BEEF-vdW gives tetragonal oxygen (P41212) a magnetic moment per atom of 1.00 μB/atom.
PBEsol predicts that hexagonal Cu7Ag (P-6m2) ((10-10) in-plane biaxial strain of +1.5%, no out-of-plane cell relaxation) has a DOS near EF (about ±0.2 eV) of 0.350 states/eV per atom, an energy relative to the unstrained structure of 4.977 meV/atom and an average in-plane stress (tensile positive) of 4.600 GPa.
AM05 gives rhombohedral cesium hexafluoroosmate(V) (R-3m) (uniaxial strain ε = +1% along [1-100]) (remark: doubtful) an electron effective mass m* of 5.44 m_0.
r2SCAN gives tetragonal Fe4Pt5Ni (P4/mmm) (pressure: 1.5 GPa) a mean atomic volume of 13.7 Å^3/atom.
r2SCAN gives orthorhombic Fe3Al2 (Fdd2) (-1.6% isotropic strain within the (010) plane) a magnetic moment per atom of 1.38 μB/atom.
HSEsol gives monoclinic NbCrW4CN5 (Pm) a calculated energy band gap of 0.00 eV.
HSE06 gives trigonal Pt3Co3Ni4 (P3m1) a DOS near EF (about ±0.2 eV) of 0.345 states/eV per atom, a spin polarisation in the vicinity of the Fermi level of -23.62 % and a maximum site-projected spin moment of 2.105 μB.
HSE06 gives Zn3HgS4 (Pmm2) a calculated energy band gap of 2.26 eV.
HSEsol+SOC gives monoclinic La4FeCuCo2Ge8 (Cm) (pressure: 7.5 GPa) a calculated energy band gap of 0.00 eV.
r2SCAN gives tetragonal YPt2Ge2 (P4/nmm) (pressure: 3 GPa) (remark: doubtful: it relaxed to a cell whose proportions differ from the given one's by over 8%) a calculated energy band gap of 0.00 eV.
HSE06 predicts that MgCd5Se6 (P-62m) (on the lattice of Ca5MgSe6) has a nearest-neighbor distance averaged over all atoms of 2.831 Å and a mean distance between the cadmium site and the 5 closest atoms of 2.885 Å.
PET-OMat-S (machine-learned potential) gives V3Mn4Si (R-3m) a formation energy from the elements of -0.44 eV atom⁻¹.
PBEsol gives monoclinic CsVSe2 (C2/c) (opposite spins on successive (010) layers) a DOS near EF (about ±0.4 eV) of 0.576 states/eV per atom, a maximum site-projected spin moment of 0.491 μB and a relative energy vs. FM start of -1.82 meV per V atom.
MACE-MPA-0 (machine-learned potential) gives hexagonal MnAl6Ge2 (P-62m) (in the unit cell of MnAl6Si2) a compression modulus of 116 GPa.
PBEsol gives Hg2GeSiP4 (I-4) a hole effective mass (harmonic mean over directions) of 0.136 m_0.
PET-OMAD-S (machine-learned potential) predicts that tetragonal VTa8 (I4/mmm) (remark: without LO-TO splitting) has an ω_max(Γ) of 185 1/cm.
HSE06 predicts that Fe7Pd (I4/mmm) (remark: doubtful: it relaxed to a cell whose proportions differ from the given one's by over 8%) has a mean atomic volume of 13.1 Å^3/atom.
BEEF-vdW gives tetragonal WZnAl2 (I-4m2) an elastic tensor component C33 of 286.7 GPa, an elastic tensor component C44 of 105.4 GPa, a Poisson's ratio (Hill) of 0.214, a polycrystalline P-wave velocity of 5.808 km/s, a S-wave velocity of the polycrystalline material of 3.502 km/s and a Debye temperature from elastic wave velocities of 468.5 K.
HISS+SOC gives tetragonal tantalum phosphide (I41md) (uniaxial strain ε = +1.6% along [110]) an energy relative to the unstrained structure of 5.313 meV/atom and a uniaxial normal stress (compression negative) of 6.816 GPa.
When unstrained Zn2SiO4 (R-3) is measured, the volume is 12.42 Å³/atom (diffraction). PBEsol gives zinc silicate phase II (uniaxial strain ε = -3% along [001]) a mean atomic volume of 11.3 Å^3/atom.
WC gives orthorhombic TlVF8 (Amm2) a hole effective mass (harmonic mean over directions) of 0.958 m_0.
BEEF-vdW gives VNi2Te6 (C2/m) a magnetic moment per atom of 0.21 μB/atom.
rev-vdW-DF2 gives rhombohedral Bi2Sb2Se3 (R-3m) a mean atomic volume of 29.6 Å^3/atom.
MACE-MPA-0+D3(BJ) (machine-learned potential) predicts that rhombohedral InAlZnO4 (R3m) has a formation energy from the elements of -2.24 eV atom⁻¹.